Computed values

We ran r2SCAN+rVV10 on CoCd$_{3}$Zn$_{4}$Sn$_{8}$Sb$_{16}$ in I$\bar{4}$ and found that its bulk modulus K is 48 GPa.
When CaNi$_{4}$P$_{3}$ in P4/mmm is calculated with r2SCAN, the total magnetic moment per atom is 0.0 Bohr magnetons per atom.
We ran r2SCAN on antiperovskite Ca$_{3}$BiN(110) in Pm$\bar{3}$m and found that its γ$_{surf}$ is 1.0 J/m².
When Ag2Ga in P-62m is calculated with r2SCAN, the bulk modulus K is 97 GPa.
When forsterite (Mg2SiO4) in Pnma is calculated with r2SCAN, the hydrogenic donor ionization energy E$_{D}$ is 172.4 meV, the effective donor Bohr radius a$_{D}$ is 6.3 Å and the static relative permittivity ε$_{r}$ screening a point charge is 6.8.
We ran r2SCAN on a neutral silicon monovacancy in Bi$_{2}$Si$_{3}$O$_{9}$ in P6$_{3}$/m and found that its vacancy-induced Δμ$_{tot}$ is 0.00 μB.
When V$_{4}$Al$_{2}$CN(10$\bar{1}$0) in P$\bar{3}$m1 is calculated with RPBE (remark: on (10−10), next to Al and V), the activation barrier E$_{a}$ for dissociating gaseous CO on the surface, calculated with the RPBE functional is 0.25 eV, the activation barrier E$_{a}$ for CO(ads) dissociation calculated with the RPBE functional is 1.48 eV, the RPBE transition-state energy for CO dissociation is 0.25 eV and the RPBE dissociative adsorption energy of CO (adjacent fragments) is -1.65 eV.
We ran DD-r2SCANH with spin-orbit coupling on Bi3TaO7 in C2221 and found that its DD-r2SCANH minimum direct gap minus fundamental gap is 0.08 eV.
When Hf15RuGe16 in Cm is calculated with r2SCAN, the formation enthalpy is -0.6 eV per atom.
When the (001) surface of ErFe2Si2 in I4/mmm is calculated with r2SCAN, the E$_{ad}$ of O using r²SCAN is -2.09 eV, the E$_{ad}$ of N using r²SCAN is -1.28 eV and the nitrogen adsorption energy minus oxygen adsorption energy with the r2SCAN meta-GGA functional is 0.817 eV.
When TaFeAs(101) in Pnma is calculated with r2SCAN, the γ$_{surf}$ is 1.8 J/m².
When BiRhSe in P2$_{1}$3 is calculated with r2SCAN, the r2SCAN electronic dielectric constant is 27.14.
We ran PBEsol on CaTi$_{3}$O in Cmcm and found that its bulk modulus K is 72 GPa.
We ran r2SCAN+rVV10 on CON$_{2}$S$_{2}$ in P2$_{1}$2$_{1}$2$_{1}$ and found that its volume per atom is 17 Å³ per atom.
When Ca3SiO5 in P63mc is calculated with a hybrid's calculation of manganese's light (HSE06 ΔSCF on r2SCAN+U's structure, scaled to measurement), the Mn²⁺ emission energy is 1.746 eV.
When AgTaWO$_{6}$ in R3 is calculated with HSE06, the calculated direct gap E$_{g}$^dir is 3.21 eV.